Simulation summary

compound & symmetry & case & theory & remark & result & measured \\
\hline
ordered W$_{0.75}$Mo$_{0.25}$S$_{2}$ & Imm2, orthorhombic & - & PBE0@PBE & - & calculated width of the largest electronic gap close to E$_{F}$ 2.005 eV; calculated HOMO-LUMO energy gap ΔE$_{HL}$ 2.005 eV & W0.75Mo0.25S2 (alloy, P63/mmc): optical gap 1.9 eV (1 layer, reflectance contrast at room temperature) \\
PbCdSeTe & R3m & neutral Te-on-Se antisite, under -0.5% of biaxial strain in the (0001) plane, 28-atom cell & DFT-PBE & - & mean outward displacement of first-shell atoms from the defect site 0.101 Å; largest host-atom relaxation distance 0.116 Å & - \\
gray tin (tin) & - & (110) facet, slab thickness 9.4 Å, H-passivated & DFT-PBE & - & slab thickness between the outermost non-H nuclei 6.913 Å; minimum pair distance r$_{min}$ (H atoms omitted) 2.851 Å & - \\
InAl$_{2}$P$_{2}$As & P3m1, trigonal & - & DFT-PBEsol & - & elastic tensor component C$_{13}$ 41.39 GPa; elastic tensor component C$_{33}$ 143.9 GPa; elastic tensor component C$_{44}$ 33.94 GPa & - \\
CSi$_{3}$ & P3m1, trigonal & - & DFT-PBEsol & doubtful & density of states within about 0.4 eV of the Fermi energy 0.154 states/eV per atom & - \\
RbHg2 & Imma & (100) surface, 5.3 Å film & DFT-PBE & - & surface energy γ 0.43 J/m^2 & - \\
ordered CdS$_{0.2}$Te$_{0.8}$ & Cm, monoclinic & - & PBE+D4 & - & atomic volume 32.9 Å3/atom & - \\
ordered Ta$_{0.25}$Nb$_{0.75}$Ru & Cmmm, orthorhombic & - & DFT-PBEsol & - & density of states within about 0.2 eV of the Fermi energy 0.851 states/eV per atom; shear modulus (VRH average) 94.22 GPa; Young's modulus (Voigt–Reuss–Hill average) 252.1 GPa & - \\
monoclinic NbWN2I2 & Cm, monoclinic & 2D slab, 1 ML & DFT (LDA) & doubtful: the cells may differ in a second way, such as a distortion that only some of them made, so their differences needn't come from the stated change & energy of cleavage 0.01 J/m^2 & - \\
Sb$_{2}$Se$_{2}$Te & R3m, rhombohedral & - & HSE06@PBE & doubtful: the step to a band edge, which was taken from another method's bands, may not hold here & calculated E$_{gap}$ 0.21 eV & - \\
rock-salt ScS & Fm-3m & Br substituting for S, 1 in 16 & DFT-r2SCAN & - & density of states within about 0.4 eV of the Fermi energy 0.533 states/eV per atom & - \\
SrZn$_{13}$ & Fm$\bar{3}$c, cubic & neutral native strontium interstitial, calculated in a cell of 28 atoms & DFT-PBEsol & - & density of states within about 0.4 eV of the Fermi energy 0.245 states/eV per atom & - \\